First-principles data

With PBEsol+D3(BJ), we obtain for monoclinic Sr<sub>2</sub>GeAs<sub>2</sub> (P2<sub>1</sub>/c, no. 14) a volume of 25.7 Å^3/atom. Calculations on tetragonal HfCo<sub>4</sub>Ge<sub>6</sub> (I-42m, no. 121) with PBEsol yield a volume of 14.5 Å^3/atom. Calculations on Ta2V2C3 (P-1) with PBEsol yield a volume of 11.1 Å^3/atom. Calculations on monoclinic HfPtS<sub>4</sub> (C2/m, no. 12) with rev-vdW-DF2 yield a volume of 21.0 Å^3/atom. Calculations on rhombohedral RbBrF<sub>2</sub> (R-3m, no. 166) with r2SCAN+D3(BJ) yield a volume of 26.5 Å^3/atom. Calculations on tetragonal InGaS<sub>2</sub> (I4/mcm, no. 140) with r2SCAN yield a volume of 23.5 Å^3/atom. With SevenNet-0 (machine-learned potential), we obtain for Cs2SnHg2Te4 (C2/m) a volume of 39.7 Å^3/atom. Calculations on cubic Rh<sub>3</sub>Sn (Pm-3m, no. 221) with r2SCAN yield a volume of 15.1 Å^3/atom. Calculations on Cu2HgGeSe3Te (Amm2) with r2SCAN yield a volume of 24.6 Å^3/atom. With PET-OMat-S (machine-learned potential), we obtain for Na2Li2CaBi2 (R-3m) a volume of 27.1 Å^3/atom. Calculations on AgCu2BiSe4 (Fmm2) with r2SCAN yield a volume of 25.0 Å^3/atom. Calculations on orthorhombic InAl<sub>2</sub>P<sub>2</sub>As (Imm2, no. 44) with r2SCAN+SOC yield a volume of 22.9 Å^3/atom. Measurements on AgZnPO4 (P21/c) find a volume of 14.08 Å³/atom (296 K, diffraction). Calculations on tetragonal AgZnPO<sub>4</sub> (I-4, no. 82) with HSE06 yield a volume of 14.5 Å^3/atom. With r2SCAN, we obtain for triclinic AgSnSiP<sub>3</sub> (P1, no. 1) a volume of 21.9 Å^3/atom. With rVV10, we obtain for monoclinic VPt<sub>2</sub>S<sub>4</sub>Te<sub>2</sub> (C2/m, no. 12) a volume of 22.4 Å^3/atom. With SevenNet-0+D3(BJ) (machine-learned potential), we obtain for tetragonal Zn<sub>2</sub>CdHgTe<sub>4</sub> (I-42m, no. 121) a volume of 31.4 Å^3/atom. Calculations on tetragonal K<sub>3</sub>Rb<sub>2</sub>AuO<sub>2</sub>Te (P-4m2, no. 115) with MACE-MPA-0 (machine-learned potential) yield a volume of 32.3 Å^3/atom. With EAM (force field), we obtain for orthorhombic Fe<sub>4</sub>CoNi<sub>3</sub>Pt<sub>4</sub> (Imm2, no. 44) a volume of 11.8 Å^3/atom. Experimentally, AuCu3 (Pm-3m) has a volume of 13.08 Å³/atom (diffraction). With LDA, we obtain for L12 AuCu3 (Pm-3m) a volume of 12.4 Å^3/atom. Calculations on orthorhombic Zr<sub>2</sub>O<sub>2</sub>TeS (Imma, no. 74) with r2SCAN+D3(BJ) yield a volume of 18.4 Å^3/atom. Calculations on InGaP2 (Cm) with PBEsol yield a volume of 22.6 Å^3/atom. With PBEsol, we obtain for tetragonal CaAu<sub>2</sub>GaGe (P4/nmm, no. 129) a volume of 19.9 Å^3/atom. With MACE-MPA-0 (machine-learned potential), we obtain for tetragonal Hf<sub>4</sub>Pd (I4/mmm, no. 139) a volume of 20.6 Å^3/atom. With LDA, we obtain for monoclinic Ga<sub>2</sub>Te<sub>5</sub> (C2/m, no. 12) a volume of 30.4 Å^3/atom.